Formula	Space group	System	Functional	Remark	Result	observed
gray As	R-3m	-	HSE06+D3	-	shear modulus (isotropic average) 52.8 GPa; E_iso 124 GPa; ν_iso 0.177; elastic constant C11 176 GPa; elastic constant C12 44.8 GPa; elastic constant C13 32.4 GPa	Young's modulus = 75.8 GPa, C11 = 130.2 GPa (single crystal, ultrasonic pulse echo), C12 = 30.3 GPa (single crystal, ultrasonic pulse echo), C13 = 64.3 GPa (trigonal, single crystal, 298 K)
cubic KTO	-	-	revPBE	-	elastic constant C33 391 GPa; elastic constant C44 97.7 GPa; elastic constant C66 97.7 GPa	C44 = 109 GPa (cubic, single crystal, 298 K)
ferroelectric LiNbO3	R3c	-	AM05	-	K0 106 GPa	bulk modulus = 115.4 GPa (single crystal, 298 K, constant E, Reuss value from measured single-crystal elastic constants)
Heusler Ni2HfAl	Fm-3m	-	r2SCAN+D3	-	net spin moment 0.00 μB per atom	-
iridium(IV) sulfide	Pnma	-	r2SCAN+rVV10	-	heat of formation -0.53 eV per atom	formation enthalpy = -133 kJ/mol, or -0.45949 eV/atom (298 K)
tetragonal triuranium silicide	-	-	revTPSS	-	U spin moment 0.00 Bohr magnetons	-
HfPtSn	F-43m	-	r2SCANh	-	mean atomic volume 21.2 Å3/atom	volume = 20.94 Å³/atom (diffraction)
cubic spinel zinc gallate	-	-	r2SCAN	of the electrons alone, at long wavelengths	n 1.96; birefringence δ 0.000	refractive index = 1.91 (spectroscopic ellipsometry)
claudetite I (arsenic(III) oxide)	-	-	PBE	-	unit-cell parameter b 14.273 Å; c lattice constant 7.118 Å; interaxial angle β 126.93 deg	a = 4.546, b = 13.001 Å (X-ray diffraction, on the paper's own axes)
indium(I) iodide	Cmcm	-	HSE06	-	calculated Eg 1.86 eV	-
potassium ferrite	Pbca	-	MS2	-	Fe spin moment 3.41 Bohr magnetons	ordered moment = 3.91 μB (for Fe)
caesium carbonate	P2_1/c	-	r2SCAN+D4	-	unit-cell parameter a 6.085 Å; unit-cell parameter b 10.094 Å; c lattice constant 8.224 Å; interaxial angle β 97.38 deg	-
kyawthuite (bismuth antimonate)	C2/c	-	LDA	of the electrons alone, at long wavelengths	n 2.36; birefringence δ 0.110	-
rock-salt silver(I) fluoride	-	-	revPBE	-	mean atomic volume 16.8 Å3/atom	volume = 14.89 Å³/atom (diffraction)
paratellurite (tellurium dioxide)	-	-	HSE06+D3	-	high-frequency dielectric constant 4.84	electronic permittivity = 5.38 (alpha, tetragonal paratellurite, single crystal, along c, 300 K, FT-IR reflectance)
CaC2-type barium peroxide	-	-	r2SCAN	of the electrons alone, at long wavelengths	birefringence δ 0.0681	-
bismuth cadmium sulfide (Bi2CdS4)	C2/m	-	LDA	-	heat of formation -0.46 eV per atom	-
ferric oxychloride	Pmmn	-	RPBE	it relaxed far from the starting structure	heat of formation -0.99 eV per atom	formation enthalpy = -99.1 kcal/mol, or -1.43 eV/atom (298 K)
zinc-blende cuprous bromide	-	-	HSE06	-	K0 41 GPa	bulk modulus = 36.6 GPa (powder, high-pressure neutron diffraction)
ilmenite cobalt(II) titanate	-	-	r2SCAN	-	heat of formation -2.46 eV per atom	formation enthalpy = -1207 kJ/mol (298 K)
cubic magnesium stannide	-	-	r2SCANh	-	elastic constant C33 91.2 GPa; elastic constant C44 40.2 GPa; elastic constant C66 40.2 GPa	C44 = 36.6 GPa (300 K)
chromium germanium carbide MAX phase	-	-	revTPSS	-	unit-cell parameter a 2.919 Å; c lattice constant 11.897 Å	a = 2.95 Å (powder, X-ray diffraction)
bixbyite scandia	-	structure relaxed at the r²SCAN level	G0W0 from r2SCAN	-	calculated Eg 6.51 eV	band gap = 5.7 eV
rock-salt hafnium monocarbide	-	-	MACE-MPA-0 (a learned potential that was trained on PBE), at its own relaxed structure and not DFT's	-	mean atomic volume 12.6 Å3/atom	-
rock-salt CrN	Fm-3m	-	r2SCAN	in its own antiferromagnetic order	net spin moment 0.00 μB per atom	-
zinc-blende gallium(III) arsenide	F-43m	-	vdW-DF-cx	-	shear modulus (isotropic average) 42.4 GPa; E_iso 105 GPa; ν_iso 0.239; elastic constant C11 106 GPa; elastic constant C12 47.8 GPa; elastic constant C13 47.8 GPa	shear modulus = 46.6 GPa, Young's modulus = 116 GPa, Poisson's ratio = 0.24, C11 = 118.1 GPa (zincblende, single crystal, pure), C12 = 53.76 GPa (300 K)
Bi2MnTe4	R-3m	-	vdW-DF2	-	elastic constant C33 28.3 GPa; elastic constant C44 11.1 GPa; elastic constant C66 13.1 GPa	-
Th-Rh compound Th7Rh3	P6_3mc	-	LDA	-	net spin moment 0.00 μB per atom	-
sodium zinc tin sulfide (Na2ZnSn2S6)	Fdd2	-	HSE06+D3	-	mean atomic volume 24.2 Å3/atom	volume = 25.28 Å³/atom (293 K, diffraction)
LaCuOS	P4/nmm	-	HSE06+D3	-	mean atomic volume 16.1 Å3/atom	volume = 17.00 Å³/atom (diffraction)
coloradoite (mercuric telluride)	-	-	BLYP	-	unit-cell parameter a 6.834 Å	a = 6.43 Å (zincblende, 298 K)
211 MAX phase vanadium aluminum carbide	-	-	OFR2	-	mean atomic volume 11.8 Å3/atom	-